Sc4ZrN5 in Immm; linear response in r²SCAN; electron-phonon coupling λ 0.29
fcc ruthenium; r²SCAN; net moment 0.0 μB per atom
MoUC2 in Pnma; PBEsol; mean linear thermal expansion at 300 K in the full quasi-harmonic approximation by PBEsol 4.9 10⁻⁶/K; share of the positive part of the expansion at 300 K that modes with a negative Grüneisen parameter cancel, by PBEsol 0.00 % [observed: linear thermal expansion coefficient 8.6 10⁻⁶/K (neutron diffraction)]
Pd2Y3 in R-3; r²SCAN+rVV10; spin polarisation of the current, negative for the minority spin 0.00 %; root-mean-square Fermi velocity 1.83 10⁵ m/s; lowest plasma frequency of any direction 1.78 eV; resistivity times mean free path 27.2 10⁻¹⁶ Ω m²; resistivity times mean free path, along the best axis 22.0 10⁻¹⁶ Ω m²; resistivity times mean free path, along the worst axis 30.8 10⁻¹⁶ Ω m²
tribarium silicate in I4/mcm; r²SCAN; net moment 0.0 μB per atom
CuS2Br6 in P-1; rev-vdW-DF2; calculated band gap 0.0 eV
hexagonal barium zirconium selenide in P63/mmc; r²SCAN+rVV10; plasma frequency along b 0.42 eV; plasma frequency along c 0.35 eV; highest plasma frequency of any direction 0.42 eV
Hf3YN4 (31-1) in C2/m; r²SCAN; work function 1.9 eV
SnMgBi2O6 in R3, gap: HSE06, wavelength: 589, thickness: 500; r²SCAN with independent particles and HSE06's gap, at 589 nm; refractive index at 589 nm, if that lies below the direct gap 2.277; birefringence at 589 nm, if that lies below the direct gap 0.048
InZnAgSe3 (201) in C2221; r²SCAN; surface energy 0.4 J/m²
magnesium diboride in I41/amd; r²SCAN+rVV10, from the Fermi surface; mean plasma frequency 6.91 eV [observed: MgB2 (P6/mmm): plasma energy 6.3 eV (in the basal plane, 295 K, ellipsometry and reflectivity)]
BiTi2Zr in Cmcm; r²SCAN+rVV10; largest atomic moment 0.69 μB; magnetisation 0.00 T; size of the spin polarisation at Fermi level 0.00 %; lead of parallel spins over the best other order -23 meV per magnetic atom
ordered CdSe0.25S0.75 in Pmn21; HSEsol, of the electrons alone, at long wavelengths; birefringence 0.018; refractive index 2.333 [observed: CdSe0.25S0.75 (alloy, P63mc): refractive index 2.32 (film, transmission)]
CaGe4O9 in C2; evGW0; calculated band gap 6.4 eV
Fe2TlNa3O6 in C2/m; HSE06; free path beyond which half of the heat is carried at 300 K by the Boltzmann equation in HSE06 26.9 nm; share of the heat-carrying phonons' scattering that is by four-phonon collisions at 300 K by the Boltzmann equation in HSE06 6.2 %
RuYCaSrO6 in Pc; HSE06; calculated least direct gap 2.83 eV
Sr2AsCl (0001) in R-3m; r²SCAN+rVV10 (remark: may be polar); surface energy 0.8 J/m²
cubic potassium aluminate; HSE06; calculated band gap 4.6 eV
langasite TaFe3Ba3Si2O14; r²SCAN; calculated band gap 2.1 eV
Ti4Fe2As3 in Amm2, (140) surface; r²SCAN; work function 3.8 eV
Tl2Cs4O in R-3m; r²SCAN (remark: the magnetic order is undecided); net moment 0.1 μB per atom
LaPdSn3 in Cmmm; Meep, on r²SCAN; contrast of the mask's dense lines 92.8 %; mask's difference in best focus between two pitches 12.0 nm
TlCaAsO4·6H2O in Pmn21; r²SCAN; electronic permittivity by r2SCAN 2.57
ordered Cu2Sn0.5Ge0.5 in Cmcm; PBEsol; bulk modulus 123 GPa
VY3O6 in Ia-3; r²SCAN+U (remark: the magnetic order is undecided); largest atomic moment 1.62 μB; magnetisation 0.17 T; lead of parallel spins over the best other order 0.0 meV per magnetic atom
Cu2MgSnTe4 in I-42m, (112) surface; r²SCAN+rVV10 (remark: may be polar); surface energy 0.5 J/m²
Li3B3As2O9 in P21/c; r²SCANh; calculated least direct gap 5.44 eV; calculated band gap with spin-orbit coupling 5.36 eV; density 3.15 g/cm³; energy above competing phases 171 meV/atom
perovskite cadmium hafnate, temperature: 300; Boltzmann equation in the hybrid HSE06; mean lattice thermal conductivity at 300 K by the Boltzmann equation in HSE06 3.43 W/(m K); lattice thermal conductivity in its worst direction at 300 K by the Boltzmann equation in HSE06 3.27 W/(m K); ratio of the best direction's lattice thermal conductivity to the worst's at 300 K by the Boltzmann equation in HSE06 1.13; mean width of the phonons, as a share of their frequency, at 300 K by the Boltzmann equation in HSE06 3.31 %; share of the lattice thermal conductivity that is tunnelling between modes at 300 K by the Boltzmann equation in HSE06 15.43 %
full-Heusler TiCo2Ge; G0W0@PBEsol; lifetime of electrons at 2 eV by G0W0 from PBEsol 4.9 fs; inelastic mean free path of electrons at 2 eV by G0W0 from PBEsol 1.6 nm; inelastic mean free path of electrons at 5 eV by G0W0 from PBEsol 1.0 nm; lifetime of holes at 2 eV by G0W0 from PBEsol 6.7 fs; inelastic mean free path of holes at 2 eV by G0W0 from PBEsol 1.0 nm; ratio of majority to minority electrons' paths at 2 eV by G0W0 from PBEsol 1.12
ZnGaSnSb3 in Imm2; r²SCAN+rVV10; calculated band gap 0.0 eV
Ta4InBi3O16 in P1; r²SCAN (remark: with spin-orbit coupling); energy above competing phases 35 meV/atom
Zr3GeC (130) in Cmcm; r²SCAN; surface energy 1.7 J/m²